First-principles data

compound & symmetry & functional & result & expt. \\
\hline
ZrNF (zirconium nitride fluoride) & P2$_1$/c & Boltzmann equation in the hybrid HSE06 & share of the lattice thermal conductivity that is tunnelling between modes at 300 K by the Boltzmann equation in HSE06 9.27 %; ratio of the best direction's lattice thermal conductivity to the worst's at 300 K by the Boltzmann equation in HSE06 2.22; lattice thermal conductivity in its worst direction at 300 K by the Boltzmann equation in HSE06 3.63 W/(m K); mean width of the phonons, as a share of their frequency, at 300 K by the Boltzmann equation in HSE06 2.60 %; mean lattice thermal conductivity in HSE06 at 300 K 6.08 W/(m K) & - \\
MnSc$_2$O$_4$ & Fd$\bar{3}$m & r2SCAN+U with the gap of HSE06, with independent particles & film's extinction coefficient k at 365 nm 0.00; film's refractive index n at 365 nm 2.07 & - \\
Li2FeInO4 & I-4m2 & r2SCAN+U & volume 10 Å³/atom & - \\
Hf$_7$TiO$_{16}$ & P1 & r2SCANh & static dielectric constant 25 & - \\
Hf$_4$GaN$_2$ & Cmcm & DFT-r2SCAN & phonon-limited resistivity at 300 K along the best direction in r2SCAN 19.89 μΩ cm & - \\
Mg$_3$BN$_3$ (magnesium boronitride) & P6$_3$/mmc & DFT-HSE06 & volume 12 Å³/atom & volume 12.46 Å³/atom (diffraction) \\
MgHgSnSiP$_4$(110) surface & I$\bar{4}$ & DFT-r2SCAN & surface energy 0.7 J/m2 & - \\
Sb$_2$Te$_3$ (diantimony tritelluride) & Pnma & HSE06+D3 & volume 31 Å³/atom & Sb2Te3 (R-3m): volume 31.24 Å³/atom (diffraction) \\
K$_2$SnP$_2$S$_6$ & P$\bar{3}$ & r2SCAN+rVV10 & net magnetic moment 0.0 μB/atom & - \\
Ga$_2$SiO$_5$ & P$\bar{1}$ & DD-RSH-CAM with spin-orbit coupling & calculated band gap 7.5 eV & - \\
TiWN$_2$ & P4/mmm & r2SCAN, with independent particles & film's extinction coefficient k at 365 nm 1.83; film's refractive index n at 365 nm 1.00 & - \\
Zr$_2$TcRu & Fm$\bar{3}$m & DFT-PBEsol & logarithmic mean energy of the phonons that couple 19.3 meV; product of λ and the phonons' mean square energy 80 meV² & - \\